First-principles data

HfY₄N₄ [I4/m, No. 87]; r2SCAN meta-GGA; mean atomic volume 15.7 Å³/atom
TiZnLa₂O₆ [P2₁/c, No. 14]; HSE06 hybrid DFT; computed band gap 4.69 eV [lab value: band gap 3.9 eV (powder, diffuse reflectance)]
CaSb₄Te₇ [P3̄m1, No. 164]; the study of doping limits (r2SCAN+rVV10, against HSE06's band edges); CBM energy minus n-type Fermi-level pinning energy 0.564 eV; EF − EV at the p-type doping limit 0.21 eV
Nb₃N₂ [R3̄c, No. 167]; HSE06 hybrid DFT; enthalpy of formation -1.12 eV atom⁻¹
In₄LaBa₃ [P4/mmm, No. 123]; DFT (PBEsol); calculated density 6.06 g/cm3; energy relative to the most stable decomposition products 54 meV/atom; DOS at EF 0.71 per eV per atom
alumotantite (TaAlO₄); r2SCAN meta-GGA; calculated density 7.52 g/cm3; energy relative to the most stable decomposition products -28 meV/atom; cohesive energy Ec 7.01 eV atom⁻¹ [lab value: density 7.47 g/cm³ (alumotantite)]
Ge₃Se₂S [C2/m, No. 12]; r2SCAN meta-GGA; enthalpy of formation -0.13 eV atom⁻¹
TaTi₁₅Hf₈O₄₈ [Cm, No. 8]; r2SCAN meta-GGA; computed band gap 0.11 eV
Al₂Li₃ (011̄5) surface [R3̄m, No. 166]; r2SCAN meta-GGA; surface energy per unit area 0.86 J/m²
AgMgInSe3 [Cm]; r2SCAN+rVV10; net magnetic moment μ 0.00 Bohr magnetons per atom
Al₈Cu₄Ag₃TlTe₁₆ [I4̄, No. 82]; HSEsol; computed band gap 0.58 eV
ordered ZnTe₀.₇₅Se₀.₂₅ [P4̄3m, No. 215], Sb-on-Te substitution; r2SCAN+rVV10, against HSE06's band edges; depth of the deepest CTL from the closest band edge 0.50 eV; acceptor charge transition level referenced to the VBM 0.50 eV